crystal	symmetry	system	method	remark	result	measured
BaMg2LaFe	P4/mmm	+2% biaxial strain parallel to (001)	DFT-r2SCAN	-	lattice constant a 5.501 Å; lattice constant c 4.845 Å; density 4.312 g/cm³; mean distance to the nearest neighbour 2.802 Å; shortest distance from Fe to its first shell of neighbours 2.423 Å; longest distance from Fe to its first shell of neighbours 2.750 Å	-
LaTeSe2O	P4/nmm	+1.5% biaxial strain parallel to (001)	DFT-r2SCAN	-	lattice constant a 4.213 Å; lattice constant c 13.75 Å; density 5.992 g/cm³; mean distance to the nearest neighbour 2.584 Å; shortest distance from Se to its first shell of neighbours 2.548 Å; longest distance from Se to its first shell of neighbours 3.208 Å	-
Bi5As4Te	Immm	external pressure of 3 GPa	DFT-r2SCAN	-	lattice constant a 4.107 Å; lattice constant b 5.993 Å; lattice constant c 22.03 Å; density 9.019 g/cm³; mean distance to the nearest neighbour 2.915 Å; shortest distance from Te to its first shell of neighbours 2.996 Å	-
C8H10N2O6	P1	-	r²SCAN+D3(BJ)	-	lattice constant a 4.832 Å; lattice constant b 5.325 Å; lattice constant c 9.414 Å; density 1.643 g/cm³; mean distance to the nearest neighbour 1.101 Å; shortest distance from H to its first shell of neighbours 0.979 Å	a = 4.918, b = 5.49, c = 9.532 Å (293 K, X-ray diffraction, on the paper's own axes)
TaGeNi12Ga2	I4/mmm	-3% biaxial strain parallel to (001)	DFT-r2SCAN	-	lattice constant a 4.915 Å; lattice constant c 14.62 Å; density 10.32 g/cm³; mean distance to the nearest neighbour 2.446 Å; shortest distance from Ga to its first shell of neighbours 2.458 Å; longest distance from Ga to its first shell of neighbours 2.548 Å	-
Pr2Zr2O5S2	I4/mmm	+1.5% biaxial strain in the (001) plane	DFT-PBEsol	-	lattice constant a 4.022 Å; lattice constant c 23.54 Å; density 5.305 g/cm³; mean distance to the nearest neighbour 2.274 Å; shortest distance from O to its first shell of neighbours 1.953 Å; longest distance from O to its first shell of neighbours 2.083 Å	-
InAlWO6	P-31c	-	DFT-r2SCAN	-	lattice constant a 4.992 Å; lattice constant c 9.193 Å; density 7.058 g/cm³; mean distance to the nearest neighbour 1.932 Å; shortest distance from O to its first shell of neighbours 1.897 Å; longest distance from O to its first shell of neighbours 1.922 Å	-
CoNiGe2Si2	R3m	+2% biaxial strain parallel to (0001)	DFT-r2SCAN	-	lattice constant a 3.942 Å; lattice constant c 18.84 Å; density 6.271 g/cm³; mean distance to the nearest neighbour 2.321 Å; shortest distance from Si to its first shell of neighbours 2.246 Å; longest distance from Si to its first shell of neighbours 2.405 Å	-
Y4PtGa3	Imm2	-	DFT-r2SCAN	-	lattice constant a 3.965 Å; lattice constant b 4.340 Å; lattice constant c 21.80 Å; density 6.727 g/cm³; mean distance to the nearest neighbour 2.838 Å	-
MnCoNi14	Amm2	-3.6% [010] uniaxial strain	DFT-r2SCAN	-	lattice constant a 8.142 Å; lattice constant b 4.767 Å; lattice constant c 8.685 Å; density 9.218 g/cm³; mean distance to the nearest neighbour 2.382 Å; shortest distance from Co to its first shell of neighbours 2.383 Å	-
TaP	I41md	-1% uniaxial strain along [001]	DFT-r2SCAN	-	lattice constant a 3.330 Å; lattice constant c 11.30 Å; density 11.23 g/cm³; mean distance to the nearest neighbour 2.519 Å; shortest distance from Ta to its first shell of neighbours 2.519 Å; longest distance from Ta to its first shell of neighbours 2.533 Å	unstrained TaP (body-centred tetragonal, non-centrosymmetric, I41md): a = 3.32, c = 11.34 Å (single crystal, 300 K, x-ray diffraction); unstrained TaP (tetragonal, I41md): density = 11.15 g/cm³ (theoretical density)
Lu2Br5	P21/m	+1.5% [010] uniaxial strain	r²SCAN+D3(BJ)	-	lattice constant a 7.905 Å; lattice constant b 3.863 Å; lattice constant c 12.96 Å; density 6.293 g/cm³; mean distance to the nearest neighbour 2.813 Å; shortest distance from Lu to its first shell of neighbours 2.763 Å	-
S (sulphur)	Cmcm	-	HSE06+D3	-	lattice constant a 9.842 Å; lattice constant b 5.452 Å; lattice constant c 3.845 Å; density 2.064 g/cm³; mean distance to the nearest neighbour 1.861 Å; shortest distance from S to its first shell of neighbours 1.861 Å	S (S8 molecular solid, Fddd): density = 2.07 g/cm³ (298 K)
cinnabar (HgS)	P3221	-	HSE06+D3	doubtful: two programs disagree under rev-vdW-DF2	lattice constant a 4.278 Å	a = 4.149, c = 9.495 Å (α, cinnabar)
ordered ZnGeP0.5As1.5	P1	-2% [100] uniaxial strain	DFT-r2SCAN	-	lattice constant a 6.703 Å; lattice constant b 6.848 Å; lattice constant c 7.989 Å; density 5.082 g/cm³; mean distance to the nearest neighbour 2.369 Å; shortest distance from As to its first shell of neighbours 2.370 Å	-
tetragonal barium tungsten oxide	-	-	DFT-HSE06	-	lattice constant a 5.659 Å; lattice constant c 12.72 Å; density 6.281 g/cm³; mean distance to the nearest neighbour 1.945 Å; shortest distance from O to its first shell of neighbours 1.783 Å; longest distance from O to its first shell of neighbours 1.783 Å	a = 5.614, c = 12.715 Å (tetragonal), density = 6.4 g/cm³ (tetragonal)
HfZr2TiO8	C222	-1.5% biaxial strain in the (010) plane	DFT-PBEsol	-	lattice constant a 5.473 Å; lattice constant b 10.61 Å; lattice constant c 5.479 Å; density 5.604 g/cm³; mean distance to the nearest neighbour 1.988 Å; shortest distance from O to its first shell of neighbours 1.936 Å	-
C10H9NO2	P21	at 4 GPa	r²SCAN+D3(BJ)	-	lattice constant a 7.186 Å; lattice constant b 3.789 Å; lattice constant c 12.84 Å; density 1.674 g/cm³; mean distance to the nearest neighbour 1.146 Å; shortest distance from O to its first shell of neighbours 1.209 Å	-
D019 WCo3	P63/mmc	spins ferromagnetic	DFT-PBEsol	-	lattice constant a 5.044 Å; lattice constant c 4.043 Å; density 13.45 g/cm³; mean distance to the nearest neighbour 2.463 Å	WCo3 (P63/mmc): a = 5.12, c = 4.116 Å (quoted from experiment)
Sc6IrCo5	Cmmm	+3% [001] uniaxial strain	DFT-PBEsol	-	lattice constant a 4.340 Å; lattice constant b 13.00 Å; lattice constant c 6.371 Å; density 6.989 g/cm³; mean distance to the nearest neighbour 2.671 Å; shortest distance from Sc to its first shell of neighbours 2.665 Å	-
FeNi5As	P4/mmm	external pressure of 7.5 GPa	DFT-PBEsol	-	lattice constant a 3.526 Å; lattice constant c 6.346 Å; density 8.927 g/cm³; mean distance to the nearest neighbour 2.344 Å; shortest distance from Fe to its first shell of neighbours 2.442 Å; longest distance from Fe to its first shell of neighbours 2.493 Å	-
CuCl2	-	sheet, -2.4% uniaxial strain in its plane, at right angles to a shortest lattice vector	DFT-r2SCAN	-	lattice constant a 3.311 Å; lattice constant b 6.728 Å; mean distance to the nearest neighbour 2.282 Å; height between the outermost atoms 2.736 Å; shortest distance from Cl to its first shell of neighbours 2.282 Å; longest distance from Cl to its first shell of neighbours 2.282 Å	-
CdS (cadmium(II) sulfide)	R3m	-	DFT-HSE06	-	lattice constant a 4.167 Å; lattice constant c 30.52 Å; density 4.705 g/cm³; mean distance to the nearest neighbour 2.548 Å; shortest distance from S to its first shell of neighbours 2.547 Å; longest distance from S to its first shell of neighbours 2.553 Å	CdS (wurtzite, zincblende): density = 4.82 g/cm³ (300 K)
Hf3NbRh12	Im-3m	external pressure of 8 GPa	DFT-r2SCAN	-	lattice constant a 7.726 Å; density 13.42 g/cm³; mean distance to the nearest neighbour 2.718 Å; shortest distance from Rh to its first shell of neighbours 2.714 Å; longest distance from Rh to its first shell of neighbours 2.748 Å; change in volume -2.943 %	-
CsTmS2	P63/mmc	-	DFT-PBEsol	-	lattice constant a 4.020 Å; lattice constant c 15.70 Å; density 5.533 g/cm³; mean distance to the nearest neighbour 2.893 Å	a = 4.02 Å
TaW3Se8	P-6m2	-	r²SCAN+rVV10	-	lattice constant a 3.345 Å; lattice constant c 26.19 Å; density 8.930 g/cm³; mean distance to the nearest neighbour 2.549 Å	-
Co2AgCuAl6	P3m1	external pressure of 3 GPa	DFT-r2SCAN	-	lattice constant a 4.046 Å; lattice constant c 10.08 Å; density 5.242 g/cm³; mean distance to the nearest neighbour 2.383 Å; shortest distance from Co to its first shell of neighbours 2.320 Å; longest distance from Co to its first shell of neighbours 2.769 Å	-
ordered Ba0.5Ca0.5TiO3	Amm2	-1.5% biaxial strain parallel to (010)	DFT-r2SCAN	-	lattice constant a 7.701 Å; lattice constant b 5.622 Å; lattice constant c 5.533 Å; density 5.118 g/cm³; mean distance to the nearest neighbour 2.036 Å; shortest distance from Ca to its first shell of neighbours 2.484 Å	-
C6H15N3O7	P21	external pressure of 1 GPa	rVV10	-	lattice constant a 7.380 Å; lattice constant b 5.408 Å; lattice constant c 12.69 Å; density 1.587 g/cm³; mean distance to the nearest neighbour 1.130 Å; shortest distance from O to its first shell of neighbours 1.093 Å	C6H15N3O7 (P21): a = 7.851, b = 5.441, c = 12.806 Å (X-ray diffraction, on the paper's own axes)
Pt3TiTeSe7	Cm	+0.8% biaxial strain parallel to (001)	r²SCAN+D3(BJ)	-	lattice constant a 11.71 Å; lattice constant b 7.449 Å; lattice constant c 8.408 Å; density 7.955 g/cm³; mean distance to the nearest neighbour 2.498 Å; shortest distance from Te to its first shell of neighbours 2.643 Å	-
GdZrSb	I4/mmm	external pressure of 4 GPa	DFT-PBEsol	-	lattice constant a 4.172 Å; lattice constant c 16.42 Å; density 8.604 g/cm³; mean distance to the nearest neighbour 2.999 Å; shortest distance from Sb to its first shell of neighbours 2.997 Å; longest distance from Sb to its first shell of neighbours 3.127 Å	GdZrSb (I4/mmm) at ambient pressure: a = 4.261 Å (powder X-ray diffraction)
KNaPuCl6	Cm	+1% biaxial strain parallel to (001)	DFT-PBEsol	-	lattice constant a 12.39 Å; lattice constant b 7.294 Å; lattice constant c 7.024 Å; density 3.281 g/cm³; mean distance to the nearest neighbour 2.647 Å; shortest distance from K to its first shell of neighbours 3.005 Å	-